Simulation summary

| Formula | Symmetry | System | Functional | Remark | Result | lab value |
|---|---|---|---|---|---|---|
| Ga3In2Bi5 | I-4m2 | +2.4% biaxial strain in the (100) plane, other dimensions held | PET-OMat-S (machine-learned potential) | - | lowest optical-branch frequency at the BZ center (negative for an imaginary mode) 23.50 cm⁻¹ | - |
| Mn₂Ge | P6₃/mmc | biaxial ε_∥ = +0.5%, (0001) plane | DFT (PBEsol) | without LO-TO splitting | highest optical phonon frequency at Γ 298 cm⁻¹ | - |
| SnS | Cmc2₁ | biaxial ε_∥ = -1.5%, (001) plane | rev-vdW-DF2 | - | V/N 24 Å^3/atom | unstrained SnS (Pnma): volume = 24.19 Å³/atom (diffraction) |
| Ta6NiPt | Pm-3 | - | MACE-MPA-0 (machine-learned potential) | - | bulk modulus K 226 GPa | - |
| 1T-SiTe2 | P-3m1 | +2% uniaxial strain along [11-20] | r2SCAN+D3(BJ) | - | unit-cell edge length a 3.761 Å; c-axis lattice parameter 6.721 Å; calculated density 5.622 g/cm³; mean distance to the closest neighbouring atom 2.702 Å; shortest Si nearest-neighbour distance 2.702 Å; largest Si–ligand distance in the first coordination shell 2.719 Å | unstrained SiTe2 (phase not stated): density = 4.39 g/cm³ |
| CdBeZn₂S₄ | P3m1 | - | HSE06 hybrid DFT | - | calculated lowest direct band-gap energy E_dir 2.951 eV | - |
| Ti₂Ga | P6̄2m | - | HSE06 hybrid DFT | - | density of states N(E) averaged over approximately E_F ± 0.2 eV 0.424 states/eV per atom | - |
| Cd₄PbS₃Te₂ | R3m | - | HSE06 hybrid DFT | - | calculated bandgap energy 1.1 eV | - |
| ordered ZrGe₀.₅Sn₀.₅O₄ | I4̄ | - | DFT (PBEsol) | - | lowest optical-branch frequency at the BZ center (negative for an imaginary mode) 52.15 cm⁻¹; mean clamped-ion dielectric constant 5.132; static refractive index n(0) averaged over directions 2.265; double refraction (n_e − n_o) -0.076 | - |
| Mg₂LaHgP₃ | P6₃/mmc | - | r2SCAN meta-GGA | doubtful: the smearing may have much effect on the result; without LO-TO splitting | highest optical phonon frequency at Γ 378 cm⁻¹ | - |
| Sc₃Ru₂Al | P4/mmm | - | HISS | - | V/N 17 Å^3/atom | - |
| Hf₃PbO₈ | Immm | - | r2SCAN meta-GGA | - | V/N 13 Å^3/atom | - |